DFT results

1. SnPtTe [Pca2<sub>1</sub>]: r²SCAN+rVV10 incompressibility 112 GPa
2. SiAs4Te7 [P-3m1]: r²SCAN+D4 incompressibility 36 GPa
3. α-quartz-type GaAsO<sub>4</sub> [P3<sub>1</sub>21]: r2SCAN meta-GGA incompressibility 38 GPa
4. ordered Sc<sub>0.25</sub>Al<sub>0.75</sub>N [Pm]: r²SCAN+rVV10 incompressibility 190 GPa
5. PtLa<sub>2</sub>Si [Amm2]: r2SCAN meta-GGA incompressibility 71 GPa
6. Ni<sub>7</sub>CaBa<sub>8</sub>F<sub>32</sub> [P1]: r²SCAN+U incompressibility 62 GPa
7. NbPdTe5 [Pnma]: r²SCAN+rVV10 incompressibility 36 GPa
8. Sc<sub>2</sub>LaO<sub>4</sub> [Cmcm]: r²SCAN+rVV10 incompressibility 175 GPa
9. KAsSe<sub>2</sub> [Cc]: r²SCAN+rVV10 incompressibility 15 GPa
10. HgTe [P3221]: r2SCAN meta-GGA incompressibility 13 GPa [lab value: HgTe (F-43m): bulk modulus 42.3 GPa]
11. PrTeSe2 [Cmcm]: r²SCAN+D4 incompressibility 46 GPa
12. TlF [Pm-3m]: r²SCAN+rVV10 incompressibility 53 GPa [lab value: TlF (Pbcm): bulk modulus 19.1 GPa]